Q: What does PET-OMAD-S (machine-learned potential) give for ZrPdAg (I4mm)?
A: The volume per atom is 17.5 Å³/atom.

In the lab, MgB2 (P6/mmm) shows a volume of 9.68 Å³/atom (diffraction).
Q: What does DFT (r2SCAN) give for AlB2-type magnesium diboride?
A: The volume per atom is 9.5 Å³/atom.

Task: estimate the DFT (r2SCAN) result for alpha-osmium tetraphosphide (P2_1/c, #14).
Answer: volume per atom 15.5 Å³/atom

Q: What does r²SCAN+D3(BJ)-ATM give for Y3ScAl4 (P4/mmm)?
A: The volume per atom is 22.0 Å³/atom.

Q: What does DFT (r2SCAN) give for Co2PdAu6 (C2/m, #12)?
A: The volume per atom is 16.2 Å³/atom.

Q: What does DFT (r2SCAN) give for CsK5H4F2 (C2/m, #12)?
A: The volume per atom is 22.4 Å³/atom.

Q: What does DFT (r2SCAN) give for SrBiO2Cl (P2_1/m, #11)?
A: The volume per atom is 22.0 Å³/atom.

Q: What does PET-OMAD-S (machine-learned potential) give for Ba3LiZn2Cd3Ga6 (C2, #5)?
A: The volume per atom is 23.0 Å³/atom.

Task: estimate the SevenNet-0 (machine-learned potential) result for Y2RhPd (Fm-3m, #225).
Answer: volume per atom 21.1 Å³/atom

Q: What does DFT (r2SCAN) give for Ca5NbO6 (C2/m)?
A: The volume per atom is 13.1 Å³/atom.

Task: estimate the PET-OMAD-S (machine-learned potential) result for LaIrGe (P6_3/mmc, #194).
Answer: volume per atom 21.9 Å³/atom

Task: estimate the PET-OMAD-S+D3(BJ) (machine-learned potential) result for InGa3Te2S2 (Pm, #6).
Answer: volume per atom 25.1 Å³/atom